Simulation summary

According to r²SCAN+D3(BJ)-ATM+SOC, Sb1 Sc1 in P63/mmc, No. 194 (NiAs-type before relaxation) has a DOS within ~0.2 eV of EF of 0.192 states/eV per atom, a mean Fermi velocity ⟨vF⟩ of 4.819 10⁵ m/s and an E − E_rocksalt of 7.03 meV atom⁻¹.
According to HSE06+D3, C9H11NS3 in P1 has a cell volume per atom of 11.5 Å^3/atom.
According to PBEsol+DMFT, Br6 Nb1 V1 in Fm-3m, No. 225 (external pressure of 2 GPa) has a long-time d-shell moment in the paramagnet (maximum over sites) of 2.906 μB and a largest instantaneous d-shell moment m_inst of 3.025 μB.
At the r²SCAN+D3(BJ) level, C18H8N4S2 in C2/m, No. 12 shows a cell volume per atom of 10.5 Å^3/atom.
According to PBEsol, Co1 In4 Pd1 in P4/mmm, No. 123 has a single-crystal elastic constant C33 of 140.8 GPa, a single-crystal elastic constant C44 of 31.94 GPa, a Poisson's ratio (Voigt–Reuss–Hill average) of 0.345, an aggregate compressional wave velocity VP of 4.055 km/s, a shear sound speed (polycrystalline) of 1.972 km/s and a ΘD (elastic) of 242.4 K.
At the LAK level, Cu3Au-type Pd3Sn ((001)-plane biaxial strain: -2%) shows a calculated band gap of 0.00 eV.
At the HSE06 level, Cs1 N2 O8 Ta1 in C2/m, No. 12 shows a formation energy of -0.91 eV atom⁻¹.
At the MS1 level, N5 Ta4 in I4/m, No. 87 ((100)-plane biaxial strain: -1%) shows a calculated band gap of 0.00 eV.
At the PBEsol level, Cd5 Se7 Zn2 in R3m, No. 160 ((0001)-plane biaxial strain: +0.5%) shows a hole effective mass mh* harmonically averaged over directions of 0.170 m_e, a strain energy of 0.250 meV atom⁻¹ and a mean in-plane normal stress in the tension-positive convention of 0.446 GPa.
At the GFN1-xTB (tight binding) level, cooperite (PtS) (remark: doubtful: it relaxed to a cell whose proportions differ from the given one's by over 8%) shows a cell volume per atom of 18.6 Å^3/atom. In experiments on it, the volume is 18.36 Å³/atom (diffraction).
According to MACE-MPA-0 (machine-learned potential), Cr1 V4 in R-3m, No. 166 (remark: without LO-TO splitting) has a highest optical phonon frequency at Γ of 293 1/cm.
According to vdW-DF, C11H20N2Se3 in P1, No. 1 (remark: doubtful) has a hole effective mass mh* harmonically averaged over directions of 5.385 m_e.